| crystal | space group | case | theory | remark | result | observed |
|---|---|---|---|---|---|---|
| Ag-Cu-Al compound AgCuAl2 | P4/mmm, tetragonal | - | PBEsol | - | lowest optical phonon at the zone centre (negative if imaginary) 75.51 cm⁻¹ | - |
| Al | Fm-3m, cubic | (110) biaxial strain, ε = +1% | PET-OMAD-S (machine-learned potential) | - | volume 16.4 Å³ per atom | unstrained Al (Fm-3m): volume 16.41 Å³/atom (diffraction) |
| 6H-SiC | P63mc | - | PBEsol | - | lattice constant a 3.080 Å; lattice constant c 15.12 Å; density 3.216 g/cm³; mean distance to the nearest neighbour 1.886 Å; shortest distance from C to its first shell of neighbours 1.885 Å; longest distance from C to its first shell of neighbours 1.895 Å | a = 3.08, c = 15.1 Å (α, 298 K), density 3.2 g/cm³ (α (6H)) |
| rock-salt SrSe | Fm-3m | - | PBEsol | - | lattice constant a 6.195 Å; density 4.653 g/cm³; mean distance to the nearest neighbour 3.098 Å; shortest distance from Sr to its first shell of neighbours 3.098 Å; longest distance from Sr to its first shell of neighbours 3.098 Å | a = 6.243 Å (NaCl type, 298 K), density 4.54 g/cm³ |
| defect chalcopyrite CdGa2S4 | I-4, tetragonal | - | PBEsol | - | volume 22.1 Å³ per atom | volume 22.37 Å³/atom (diffraction) |
| RbYS2 | R-3m | - | HSE06@PBE | - | calculated band gap 3.33 eV | RbYS2 (R-3m): band gap 4.04 eV (doped, band edge in photoluminescence excitation) |
| Cd4Se3S | P-43m, cubic | - | MS2 | doubtful: it includes the strain energy of another functional's geometry | energy of mixing from CdS and CdSe in the F-43m structure 4.963 meV/atom | - |
| zirconium niobium nitride (Zr3NbN4) | Cmmm, orthorhombic | - | r2SCAN | - | volume 11.7 Å³ per atom | - |
| CuAu-ordered Ga2PAs | P-4m2 | -3% biaxial strain in the (001) plane | PBEsol on HSE06 bands+SOC | - | electron mobility at 300 K (mean over directions) 415.4 cm²/(V s); electron mobility at 300 K (in the strained plane, on average) 314.0 cm²/(V s); electron mobility at 300 K (normal to the strained plane) 618.1 cm²/(V s); hole mobility at 300 K (mean over directions) 616.8 cm²/(V s); hole mobility at 300 K (in the strained plane, on average) 664.9 cm²/(V s); hole mobility at 300 K (normal to the strained plane) 520.8 cm²/(V s) | GaP0.5As0.5 (alloy, F-43m): electron mobility 250 cm²/(V s) (single crystal, film, 1.5e+17 carriers per cm³, 300 K, epitaxial, n-type, Se, Te or Sn doped) |
| fluorite CdF2 | Fm-3m, cubic | (001) biaxial strain, ε = -1.6% | LDA | - | energy relative to the unstrained cell 4.810 meV/atom; mean in-plane stress, positive in tension -3.509 GPa | - |
| scandium copper sulfide (ScCuS2) | P3m1, trigonal | uniaxially strained by +1.6% along [0001], zero transverse strain | rev-vdW-DF2 | - | calculated smallest direct gap 1.531 eV | unstrained ScCuS2 (P3m1): smallest direct gap 2.3 eV (optical absorption) |
| CsCl-type AuZn | - | uniaxial [111] strain of +0.5% | r2SCAN | - | density of states within about 0.2 eV of the Fermi level 0.222 states/eV per atom; mean Fermi velocity 15.89 10⁵ m/s; Drude plasma energy (mean over directions) 9.743 eV; Drude plasma energy (in the basal plane) 9.725 eV; Drude plasma energy (along c) 9.780 eV; resistivity times mean free path, ρλ (mean over directions) 8.136 10⁻¹⁶ Ω m² | - |
| lithium oxide (Li2O) | Fm-3m, cubic | - | PBE | - | volume 8.3 Å³ per atom | volume 8.19 Å³/atom (diffraction) |
| InB3P4 | P-4m2 | - | LDA | - | density of states within about 0.2 eV of the Fermi level 0.106 states/eV per atom | - |
| tin silicide (SnSi3) | R3m, rhombohedral | - | r2SCAN | - | calculated band gap 0.34 eV | - |
| zinc-blende InP | F-43m, cubic | - | PBEsol | - | bulk modulus 67 GPa | bulk modulus 71 GPa (from measured elastic constants) |